DFT results

* hexagonal BaAgAs (space group P63/mmc): PET-MAD-S 1.6 (machine-learned potential) atomic volume 27.8 Å^3/atom; vs experiment: volume 27.32 Å³/atom (diffraction)
* orthorhombic FeIrNi2 (space group Pmm2), ε_[010] = +1%, uniaxial: GGA-PBE largest Ir–ligand distance in the first coordination shell 2.670 Å, average transverse strain -0.361 %
* orthorhombic CdAgCu (space group Imma), biaxial ε_∥ = -2%, (010) plane: MACE-MPA-0 (machine-learned potential) atomic volume 17.3 Å^3/atom
* trigonal CaMg2Sb2 (space group P-3m1), lattice fixed to that of CaMg2Bi2: GGA-PBEsol elastic constant C13 15.94 GPa, elastic constant C33 58.55 GPa, elastic constant C44 24.53 GPa, isotropic Poisson ratio (VRH) 0.209, polycrystalline longitudinal sound velocity 4.199 km/s, aggregate shear-wave velocity V_S 2.546 km/s; vs experiment: unstrained CaMg2Sb2 (P-3m1): longitudinal speed of sound 4.33 km/s (polycrystal), transverse speed of sound 2.716 km/s (polycrystal)
* Sr2TiCrO6 (space group P4/mmm): PET-OMat-S (machine-learned potential) (remark: without LO-TO splitting) ω_max(Γ) 612 1/cm
* molybdenum diselenide (MoSe2), isolated sheet: rSCAN calculated band gap E_g 1.53 eV
* PtPdSi2 (space group Pmn21), at 3 GPa: r²SCAN density of states N(E) averaged over approximately E_F ± 0.2 eV 0.220 states/eV per atom
* orthorhombic GeZrO4 (space group Cmmm): PBE0@PBE calculated band gap E_g 3.98 eV